copper metagermanate in P21/c | DFT-r2SCAN | flatness of the equilibrium shape 1.766 | share of the equilibrium shape on its main form of face 27 % | mean surface energy of the equilibrium shape 0.80 J/m² | formation energy of a 5 nm particle -1.245 eV per atom
CuLaSn in P63/mmc | DFT (LDA) | density 7.60 g/cm³ | energy above competing phases -19 meV/atom | states at Fermi level 0.23 per eV per atom
(211)-oriented zinc-blende Ge0.5Si0.5 surface | r2SCAN+rVV10 (remark: may be polar) | surface energy 1.55 J/m²
AlGeO3 in P-31m | derived from a search for surface states (r2SCAN+rVV10) | share of the crystal's semilocal gap that the face keeps 0.00 %
Ce3Te4 in I-43d, (110) surface | DFT-r2SCAN | surface energy 0.58 J/m²
Ba2PdGe3 in Fmmm, (012) surface | DFT-PBEsol | work function 3.19 eV
Ca3CdO4 in Cmmm | HSE06+D3 | volume 13.1 Å³ per atom
Zr4Pt2O in Fd-3m | DFT-r2SCAN | elongation of the equilibrium shape 1 | flatness of the equilibrium shape 1 | mean surface energy of the equilibrium shape 1.912 J/m² | formation energy of a 5 nm particle -1.282 eV per atom | sphericity of the equilibrium shape 0.99
Ni3(AsO4)2 in Cmce | r2SCAN+U+rVV10 (remark: the magnetic order is undecided) | largest atomic moment 1.71 μB | magnetisation 0.17 T | lead of parallel spins over the best other order -5 meV per magnetic atom
lithiowodginite (LiO8Ta3) | r2SCAN (on a learned potential's structures, which DFT didn't relax again where its forces were small, with any size correction from that potential's own relaxations) | migration barrier for interstitial Cu along the easiest path 0.253 eV
O16Ru7Ti in Immm | DFT-r2SCAN | largest atomic moment 0.91 μB | magnetisation 0.09 T | size of the spin polarisation at Fermi level 2 %
La3LiTe4 in I4/mmm | r2SCAN+rVV10 | bulk modulus 51 GPa
Bi2CNb2 in R-3m | r2SCAN+D4 | formation energy -0.33 eV per atom
gadolinium orthoferrite (GdFeO3) | DFT-r2SCAN | shear modulus 85 GPa | Young's modulus 221 GPa
Mo7W24Zr in Fm-3m, dilute Zr impurity | DFT-r2SCAN (remark: with the Zr on W) | heat of solution of the dopant -0.04 eV | heat of solution of the dopant at saturation 0.37 eV | change of volume by one atom of the dopant 4.1 Å³ | binding energy of the dopant with a vacancy 0.21 eV
GeInNaSe4 in I-4 | r2SCAN+rVV10 | volume 27.5 Å³ per atom
(331)-oriented CsN2Nb surface in Fd-3m | DFT-r2SCAN (remark: may be polar) | surface energy 1.33 J/m²
ordered GeTe0.875Se0.125 in R3m | G0W0 with spin-orbit coupling | calculated band gap 0.54 eV
(112)-oriented Cu2Ge2Y surface in I4/mmm | DFT-r2SCAN | work function 4.35 eV
Zr6Co7Al16 in Fm-3m | DFT-r2SCAN | formation energy -0.57 eV per atom
Gd3O24Y13 in P1, Te interstitial defect | DFT-r2SCAN | volume that one added Te atom takes up 21.6 Å³ | change of the cell's net moment with one Te atom added 0.00 μB
Sc3C4 in P4/mnc | DFT-r2SCAN | bulk modulus 143 GPa [experiment: bulk modulus = 144 GPa]
(11-1)-oriented AlO4W surface in C2/m | r2SCAN+U | surface energy 1.64 J/m²
Mo11RhSi24 in P1 | r2SCANh | formation energy -0.43 eV per atom